* As4 Ba3 Li4 (Immm): Boltzmann equation in r²SCAN relative coherence contribution to the lattice thermal conductivity at 300 K (BTE, r2SCAN) 7.36 %, lattice thermal conductivity anisotropy κ$_{max}$/κ$_{min}$ at 300 K (r2SCAN) 1.8, lattice thermal conductivity along the least conductive direction at 300 K (r2SCAN) 1.04 W/(m K), mode-averaged phonon linewidth normalized by frequency at 300 K with the r2SCAN meta-GGA 3.0 %, isotropic average of the lattice thermal conductivity tensor at 300 K (Boltzmann transport, r2SCAN meta-GGA) 1.49 W/(m K)
* Sc3GaO6 (R-3): Boltzmann equation in r²SCAN relative coherence contribution to the lattice thermal conductivity at 300 K (BTE, r2SCAN) 6.36 %, ratio of maximum to minimum directional lattice thermal conductivity at 300 K from the Boltzmann transport equation with the r2SCAN functional 1.09, lowest directional κ$_{L}$ at 300 K (r2SCAN, phonon BTE) 12.03 W/(m K), mean phonon Γ/ω at 300 K (r2SCAN BTE) 1.53 %, Tr(κ$_{L}$)/3 (r2SCAN, T = 300 K) 12.7 W/(m K)
* As1 P1 Si1 Zn1 (I2$_{1}$2$_{1}$2$_{1}$): Boltzmann equation in r²SCAN relative coherence contribution to the lattice thermal conductivity at 300 K (BTE, r2SCAN) 0.41 %, ratio of maximum to minimum directional lattice thermal conductivity at 300 K from the Boltzmann transport equation with the r2SCAN functional 1.08, lowest directional κ$_{L}$ at 300 K (r2SCAN, phonon BTE) 19.06 W/(m K), mean phonon Γ/ω at 300 K (r2SCAN BTE) 0.71 %, isotropic average of the lattice thermal conductivity tensor at 300 K (Boltzmann transport, r2SCAN meta-GGA) 19.93 W/(m K)
* La1 N1 O5 Ta2 (P2$_{1}$): Boltzmann equation in r²SCAN relative coherence contribution to the lattice thermal conductivity at 300 K (BTE, r2SCAN) 10.31 %, ratio of maximum to minimum directional lattice thermal conductivity at 300 K from the Boltzmann transport equation with the r2SCAN functional 1.78, lowest directional κ$_{L}$ at 300 K (r2SCAN, phonon BTE) 4.24 W/(m K), mode-averaged phonon linewidth normalized by frequency at 300 K with the r2SCAN meta-GGA 1.8 %, isotropic average of the lattice thermal conductivity tensor at 300 K (Boltzmann transport, r2SCAN meta-GGA) 5.64 W/(m K)
* Co2 Mg1 O4 (P2/m): Boltzmann equation in r²SCAN relative coherence contribution to the lattice thermal conductivity at 300 K (BTE, r2SCAN) 0.74 %, ratio of maximum to minimum directional lattice thermal conductivity at 300 K from the Boltzmann transport equation with the r2SCAN functional 3.74, lowest directional κ$_{L}$ at 300 K (r2SCAN, phonon BTE) 12.53 W/(m K), mean phonon Γ/ω at 300 K (r2SCAN BTE) 0.77 %, isotropic average of the lattice thermal conductivity tensor at 300 K (Boltzmann transport, r2SCAN meta-GGA) 31.34 W/(m K)
* Ba2 Sb4 Si1 (Cm): Boltzmann equation in r²SCAN relative coherence contribution to the lattice thermal conductivity at 300 K (BTE, r2SCAN) 5.99 %, mean phonon Γ/ω at 300 K (r2SCAN BTE) 2.14 %
* As1 Ga1 Ge2 Si4 (R3m): Boltzmann equation in r²SCAN relative coherence contribution to the lattice thermal conductivity at 300 K (BTE, r2SCAN) 0.72 %, ratio of maximum to minimum directional lattice thermal conductivity at 300 K from the Boltzmann transport equation with the r2SCAN functional 1.65, lowest directional κ$_{L}$ at 300 K (r2SCAN, phonon BTE) 30.18 W/(m K), mean phonon Γ/ω at 300 K (r2SCAN BTE) 0.35 %, Tr(κ$_{L}$)/3 (r2SCAN, T = 300 K) 43.2 W/(m K)
* Ga2 Te3 (Cc): Boltzmann equation in r²SCAN+rVV10 relative coherence contribution to the lattice thermal conductivity at 300 K (BTE, r2SCAN) 1.86 %, ratio of maximum to minimum directional lattice thermal conductivity at 300 K from the Boltzmann transport equation with the r2SCAN functional 1.44, lowest directional κ$_{L}$ at 300 K (r2SCAN, phonon BTE) 2.60 W/(m K), mean phonon Γ/ω at 300 K (r2SCAN BTE) 1.07 %, isotropic average of the lattice thermal conductivity tensor at 300 K (Boltzmann transport, r2SCAN meta-GGA) 3.24 W/(m K); vs measured: Ga2 Te3 (sphalerite, F-43m): thermal conductivity = 0.469 W/(m K) (300 K, lattice part)
* As1 Ba1 Ge1 Sb1 Sn1 (R3m): Boltzmann equation in r²SCAN relative coherence contribution to the lattice thermal conductivity at 300 K (BTE, r2SCAN) 4.44 %, ratio of maximum to minimum directional lattice thermal conductivity at 300 K from the Boltzmann transport equation with the r2SCAN functional 2.19, lowest directional κ$_{L}$ at 300 K (r2SCAN, phonon BTE) 1.19 W/(m K), mean phonon Γ/ω at 300 K (r2SCAN BTE) 1.75 %, isotropic average of the lattice thermal conductivity tensor at 300 K (Boltzmann transport, r2SCAN meta-GGA) 2.13 W/(m K)
* Mg3N2 (Ia-3): Boltzmann equation in r²SCAN relative coherence contribution to the lattice thermal conductivity at 300 K (BTE, r2SCAN) 7.22 %, ratio of maximum to minimum directional lattice thermal conductivity at 300 K from the Boltzmann transport equation with the r2SCAN functional 1.00, lowest directional κ$_{L}$ at 300 K (r2SCAN, phonon BTE) 14.47 W/(m K), mean phonon Γ/ω at 300 K (r2SCAN BTE) 1.07 %, isotropic average of the lattice thermal conductivity tensor at 300 K (Boltzmann transport, r2SCAN meta-GGA) 14.47 W/(m K)
* Mg3 O8 V2 (Cmce): Boltzmann equation in r²SCAN relative coherence contribution to the lattice thermal conductivity at 300 K (BTE, r2SCAN) 6.22 %, ratio of maximum to minimum directional lattice thermal conductivity at 300 K from the Boltzmann transport equation with the r2SCAN functional 1.22, lowest directional κ$_{L}$ at 300 K (r2SCAN, phonon BTE) 8.65 W/(m K), mean phonon Γ/ω at 300 K (r2SCAN BTE) 1.43 %, Tr(κ$_{L}$)/3 (r2SCAN, T = 300 K) 9.5 W/(m K)
* Sc2GeO5 (C2/c): Boltzmann equation in r²SCAN relative coherence contribution to the lattice thermal conductivity at 300 K (BTE, r2SCAN) 7.96 %, mean phonon Γ/ω at 300 K (r2SCAN BTE) 1.25 %
* As1 K3 Li1 Na2 P17 (P1): Boltzmann equation in r²SCAN relative coherence contribution to the lattice thermal conductivity at 300 K (BTE, r2SCAN) 57.66 %, ratio of maximum to minimum directional lattice thermal conductivity at 300 K from the Boltzmann transport equation with the r2SCAN functional 1.13, lowest directional κ$_{L}$ at 300 K (r2SCAN, phonon BTE) 0.28 W/(m K), mean phonon Γ/ω at 300 K (r2SCAN BTE) 7.37 %, Tr(κ$_{L}$)/3 (r2SCAN, T = 300 K) 0.29 W/(m K)
* MgCdS2 (P-4m2): Boltzmann equation in r²SCAN relative coherence contribution to the lattice thermal conductivity at 300 K (BTE, r2SCAN) 0.83 %, lattice thermal conductivity anisotropy κ$_{max}$/κ$_{min}$ at 300 K (r2SCAN) 1.3, lattice thermal conductivity along the least conductive direction at 300 K (r2SCAN) 9.74 W/(m K), mode-averaged phonon linewidth normalized by frequency at 300 K with the r2SCAN meta-GGA 1.3 %, isotropic average of the lattice thermal conductivity tensor at 300 K (Boltzmann transport, r2SCAN meta-GGA) 11.96 W/(m K)
* YAsO4 (P21/c): Boltzmann equation in r²SCAN relative coherence contribution to the lattice thermal conductivity at 300 K (BTE, r2SCAN) 15.23 %, ratio of maximum to minimum directional lattice thermal conductivity at 300 K from the Boltzmann transport equation with the r2SCAN functional 1.11, lowest directional κ$_{L}$ at 300 K (r2SCAN, phonon BTE) 3.03 W/(m K), mean phonon Γ/ω at 300 K (r2SCAN BTE) 2.19 %, isotropic average of the lattice thermal conductivity tensor at 300 K (Boltzmann transport, r2SCAN meta-GGA) 3.15 W/(m K)
* ZrTiS6 (Pm): Boltzmann equation in r²SCAN+rVV10 relative coherence contribution to the lattice thermal conductivity at 300 K (BTE, r2SCAN) 2.89 %, r2SCAN+rVV10 anisotropy ratio (max/min) of the lattice thermal conductivity at 300 K 7.8, lowest directional κ$_{L}$ at 300 K (r2SCAN, phonon BTE) 1.43 W/(m K), mode-averaged phonon linewidth normalized by frequency at 300 K in r2SCAN with van der Waals corrections 2.7 %, isotropic average of the lattice thermal conductivity tensor at 300 K (Boltzmann transport, r2SCAN meta-GGA) 6.38 W/(m K)
* Be1 P2 Si1 (I-42d): Boltzmann equation in r²SCAN relative coherence contribution to the lattice thermal conductivity at 300 K (BTE, r2SCAN) 0.00 %, ratio of maximum to minimum directional lattice thermal conductivity at 300 K from the Boltzmann transport equation with the r2SCAN functional 1.06, lowest directional κ$_{L}$ at 300 K (r2SCAN, phonon BTE) 124.00 W/(m K), mean phonon Γ/ω at 300 K (r2SCAN BTE) 0.20 %, Tr(κ$_{L}$)/3 (r2SCAN, T = 300 K) 126.34 W/(m K)
* Ca2 O7 V2 (P-1): Boltzmann equation in r²SCAN relative coherence contribution to the lattice thermal conductivity at 300 K (BTE, r2SCAN) 23.31 %, ratio of maximum to minimum directional lattice thermal conductivity at 300 K from the Boltzmann transport equation with the r2SCAN functional 1.57, lowest directional κ$_{L}$ at 300 K (r2SCAN, phonon BTE) 2.01 W/(m K), mean phonon Γ/ω at 300 K (r2SCAN BTE) 3.35 %, Tr(κ$_{L}$)/3 (r2SCAN, T = 300 K) 2.45 W/(m K)
* Mg2 S1 Se2 Zn1 (Cmc2$_{1}$): Boltzmann equation in r²SCAN relative coherence contribution to the lattice thermal conductivity at 300 K (BTE, r2SCAN) 1.27 %, ratio of maximum to minimum directional lattice thermal conductivity at 300 K from the Boltzmann transport equation with the r2SCAN functional 1.13, lowest directional κ$_{L}$ at 300 K (r2SCAN, phonon BTE) 9.84 W/(m K), mean phonon Γ/ω at 300 K (r2SCAN BTE) 1.10 %, Tr(κ$_{L}$)/3 (r2SCAN, T = 300 K) 10.6 W/(m K)
* As2 Ga1 Ge2 Li1 Si5 (P2$_{1}$/m): Boltzmann equation in r²SCAN+rVV10 relative coherence contribution to the lattice thermal conductivity at 300 K (BTE, r2SCAN) 8.99 %, r2SCAN+rVV10 anisotropy ratio (max/min) of the lattice thermal conductivity at 300 K 6.8, κ$_{lat}$ along the lowest-conductivity axis (T = 300 K, r2SCAN+rVV10) 0.76 W/(m K), mode-averaged phonon linewidth normalized by frequency at 300 K in r2SCAN with van der Waals corrections 3.2 %, isotropic average of the lattice thermal conductivity tensor at 300 K (Boltzmann transport, r2SCAN meta-GGA) 3.41 W/(m K)
* As3 Ga1 Sn1 Zn1 (P2$_{1}$): Boltzmann equation in r²SCAN+rVV10 relative coherence contribution to the lattice thermal conductivity at 300 K (BTE, r2SCAN) 2.00 %, ratio of maximum to minimum directional lattice thermal conductivity at 300 K from the Boltzmann transport equation with the r2SCAN functional 1.09, lowest directional κ$_{L}$ at 300 K (r2SCAN, phonon BTE) 15.63 W/(m K), mean phonon Γ/ω at 300 K (r2SCAN BTE) 0.90 %, isotropically averaged lattice contribution to the thermal conductivity at 300 K (vdW-corrected r2SCAN) 16.5 W/(m K)
* Ca2 Ge7 O16 (P-4b2): Boltzmann equation in r²SCAN relative coherence contribution to the lattice thermal conductivity at 300 K (BTE, r2SCAN) 24.01 %, mean phonon Γ/ω at 300 K (r2SCAN BTE) 1.53 %
* B1 Co1 O3 (Ama2): Boltzmann equation in r²SCAN relative coherence contribution to the lattice thermal conductivity at 300 K (BTE, r2SCAN) 0.86 %, mean phonon Γ/ω at 300 K (r2SCAN BTE) 0.68 %
* TlInSe2 (I4/mcm): Boltzmann equation in r²SCAN+rVV10 relative coherence contribution to the lattice thermal conductivity at 300 K (BTE, r2SCAN) 11.74 %, ratio of maximum to minimum directional lattice thermal conductivity at 300 K from the Boltzmann transport equation with the r2SCAN functional 3.58, lowest directional κ$_{L}$ at 300 K (r2SCAN, phonon BTE) 0.40 W/(m K), mean phonon Γ/ω at 300 K (r2SCAN BTE) 5.97 %, isotropic average of the lattice thermal conductivity tensor at 300 K (Boltzmann transport, r2SCAN meta-GGA) 0.74 W/(m K)
* As4 In2 Mg1 Sn1 (I-42m): Boltzmann equation in r²SCAN+rVV10 relative coherence contribution to the lattice thermal conductivity at 300 K (BTE, r2SCAN) 0.67 %, ratio of maximum to minimum directional lattice thermal conductivity at 300 K from the Boltzmann transport equation with the r2SCAN functional 1.01, lowest directional κ$_{L}$ at 300 K (r2SCAN, phonon BTE) 12.52 W/(m K), mean phonon Γ/ω at 300 K (r2SCAN BTE) 0.86 %, isotropically averaged lattice contribution to the thermal conductivity at 300 K (vdW-corrected r2SCAN) 12.6 W/(m K)
* Be1 S3 Si1 (Pmna): Boltzmann equation in r²SCAN relative coherence contribution to the lattice thermal conductivity at 300 K (BTE, r2SCAN) 4.76 %, ratio of maximum to minimum directional lattice thermal conductivity at 300 K from the Boltzmann transport equation with the r2SCAN functional 1.47, lattice thermal conductivity along the least conductive direction at 300 K (r2SCAN) 7.80 W/(m K), mean phonon Γ/ω at 300 K (r2SCAN BTE) 0.69 %, isotropic average of the lattice thermal conductivity tensor at 300 K (Boltzmann transport, r2SCAN meta-GGA) 9.23 W/(m K)
* Co1 Cs1 S3 Tm1 (Cmcm): Boltzmann equation in r²SCAN+rVV10 relative coherence contribution to the lattice thermal conductivity at 300 K (BTE, r2SCAN) 2.87 %, mean phonon Γ/ω at 300 K (r2SCAN BTE) 1.35 %
* rutile GeO2 (P42/mnm): Boltzmann equation in r²SCAN relative coherence contribution to the lattice thermal conductivity at 300 K (BTE, r2SCAN) 0.56 %, ratio of maximum to minimum directional lattice thermal conductivity at 300 K from the Boltzmann transport equation with the r2SCAN functional 1.60, lattice thermal conductivity along the least conductive direction at 300 K (r2SCAN) 39.0 W/(m K), mean phonon Γ/ω at 300 K (r2SCAN BTE) 0.86 %, isotropic average of the lattice thermal conductivity tensor at 300 K (Boltzmann transport, r2SCAN meta-GGA) 46.78 W/(m K); vs measured: GeO2 (P42/mnm): thermal conductivity = 52.9 W/(m K) (film, 1100 nm, along c, 300 K, time-domain thermoreflectance)
* Cu3 Mg2 O6 Sb1 (R-3c): Boltzmann equation in r²SCAN relative coherence contribution to the lattice thermal conductivity at 300 K (BTE, r2SCAN) 2.78 %, ratio of maximum to minimum directional lattice thermal conductivity at 300 K from the Boltzmann transport equation with the r2SCAN functional 1.23, lattice thermal conductivity along the least conductive direction at 300 K (r2SCAN) 14.4 W/(m K), mean phonon Γ/ω at 300 K (r2SCAN BTE) 1.14 %, isotropic average of the lattice thermal conductivity tensor at 300 K (Boltzmann transport, r2SCAN meta-GGA) 15.47 W/(m K)
* B1 Ca3 O3 Sb1 (P6$_{3}$/mmc): Boltzmann equation in r²SCAN relative coherence contribution to the lattice thermal conductivity at 300 K (BTE, r2SCAN) 9.61 %, ratio of maximum to minimum directional lattice thermal conductivity at 300 K from the Boltzmann transport equation with the r2SCAN functional 1.17, lowest directional κ$_{L}$ at 300 K (r2SCAN, phonon BTE) 2.59 W/(m K), mean phonon Γ/ω at 300 K (r2SCAN BTE) 4.49 %, Tr(κ$_{L}$)/3 (r2SCAN, T = 300 K) 2.7 W/(m K)
* Ga1 N1 (R3m): Boltzmann equation in r²SCAN relative coherence contribution to the lattice thermal conductivity at 300 K (BTE, r2SCAN) 0.13 %, ratio of maximum to minimum directional lattice thermal conductivity at 300 K from the Boltzmann transport equation with the r2SCAN functional 1.04, lowest directional κ$_{L}$ at 300 K (r2SCAN, phonon BTE) 185.03 W/(m K), mean phonon Γ/ω at 300 K (r2SCAN BTE) 0.16 %, Tr(κ$_{L}$)/3 (r2SCAN, T = 300 K) 190.1 W/(m K); vs measured: Ga1 N1 (phase not stated): thermal conductivity = 230 W/(m K) (single crystal, approximate value, dislocation density below mid 10^6)
* GaAlO3 (R32): Boltzmann equation in r²SCAN relative coherence contribution to the lattice thermal conductivity at 300 K (BTE, r2SCAN) 3.26 %, lattice thermal conductivity anisotropy κ$_{max}$/κ$_{min}$ at 300 K (r2SCAN) 1.1, lattice thermal conductivity along the least conductive direction at 300 K (r2SCAN) 14.28 W/(m K), mode-averaged phonon linewidth normalized by frequency at 300 K with the r2SCAN meta-GGA 1.3 %, isotropic average of the lattice thermal conductivity tensor at 300 K (Boltzmann transport, r2SCAN meta-GGA) 14.76 W/(m K)